DFT results

Crystal & Space group & System & Functional & Calculated band gap E$_{g}$ [eV] & experiment \\
\hline
CsKS & R$\bar{3}$m, no. 166 & - & HSE06 & 3.01 & - \\
MgCu$_{2}$SnTe$_{3}$Se & Cm, no. 8 & - & HSEsol & 0.95 & - \\
In$_{6}$Bi$_{3}$Pt & Cm, no. 8 & - & r2SCAN & 0.00 & - \\
O1-NiO$_{2}$ & P$\bar{3}$m1, no. 164 & [11$\bar{2}$0]–[0001] shear strain: +3% & RS-DDH & 2.39 & - \\
ordered W$_{0.5}$Mo$_{1.5}$Nb & Cmmm, no. 65 & - & HSE06 & 0.00 & - \\
Cd2Zn2STe2Se & Pm & - & r2SCAN & 0.61 & - \\
LiAgSr$_{2}$As$_{2}$ & P$\bar{4}$m2, no. 115 & - & PBE0 & 1.35 & - \\
TaNb$_{6}$Pd & I4/mmm, no. 139 & - & TM & 0.00 & - \\
Y$_{2}$IrSi & Amm2, no. 38 & - & PBEsol & 0.00 & - \\
InAl$_{2}$P$_{2}$Sb & P3m1, no. 156 & biaxially strained by +3.6% in the (0001) plane & HSE06 & 0.32 & - \\
ordered ZnS$_{0.5}$Te$_{0.5}$ & P3m1, no. 156 & uniaxially strained by +2% along [11$\bar{2}$0] & GW (G0W0 from HSE06) & 1.69 & unstrained ZnS0.5Te0.5 (alloy): band gap 2.36 eV \\
CdLa$_{2}$SiO$_{6}$ & R$\bar{3}$, no. 148 & lattice parameters set to MgLa$_{2}$SiO$_{6}$ values & HSE06 & 6.10 & - \\
ordered Mg$_{0.5}$Cd$_{0.5}$GeP$_{2}$ & I$\bar{4}$, no. 82 & lattice parameters set to MgCdSi$_{2}$P$_{4}$ values & HSE06 & 1.98 & - \\
Ca$_{2}$MgO$_{3}$ & P$\bar{3}$m1, no. 164 & - & HSE06 & 5.73 & - \\
AgInC4N4 & P-43m & - & HSE06 & 5.74 & - \\
PbSiC & P-3m1 & - & HSE06 & 0.00 & - \\
BeHgS$_{2}$ & Cm, no. 8 & biaxially strained by +0.75% in the (001) plane & HSE06 & 2.09 & - \\
rock-salt CaO & Fm$\bar{3}$m, no. 225 & - & B3LYP & 5.65 & band gap 6.9 eV (direct, optical) \\
In$_{3}$Ga$_{3}$P$_{4}$Sb$_{2}$ & P3m1, no. 156 & - & HSE06 & 0.00 & - \\
GaS & R$\bar{3}$m, no. 166 & - & LDA & 1.41 & GaS (3-layer polytype, R-3m): band gap 2.55 eV (film, room-temperature photoluminescence) \\
ordered IrCo$_{2}$Al$_{0.5}$Ga$_{2.5}$ & I4/mmm, no. 139 & - & HSE12s & 0.00 & - \\
Zr2AlC MAX phase & P63/mmc & - & HISS+SOC & 0.00 & - \\
YGaH6 & R-3m & +2% biaxial strain in the (0001) plane, other dimensions held & LAK & 0.00 & - \\
In$_{3}$Al$_{4}$P$_{3}$As$_{4}$ & R3m, no. 160 & - & HSE12s & 1.60 & - \\
CaMg$_{2}$Sb$_{2}$ & P$\bar{3}$m1, no. 164 & - & HSE06@PBE & 1.33 & - \\
ZrTiAg & P4/mmm, no. 123 & lattice parameters set to ZrTiCu values & r2SCAN & 0.00 & - \\
Cu$_{5}$In & C2/m, no. 12 & - & mBEEF & 0.00 & - \\
ordered In$_{0.4}$Ga$_{0.6}$Sb$_{0.4}$As$_{0.6}$ & Imm2, no. 44 & - & HSE06 & 0.28 & - \\
ZrMoZn4 & F-43m & - & AM05 & 0.00 & - \\
ScTiN & P3m1, no. 156 & - & HSE06 & 0.00 & - \\
4H-SiC & - & P = 10 GPa & GW (G0W0 from HSE06) & 3.46 & SiC (4H, P63mc) at ambient pressure: band gap 3.2 eV (scanning tunnelling spectroscopy) \\
ScTlGeBr6 & P312 & constrained to the ScTlGeCl6 lattice & LDA & 1.82 & - \\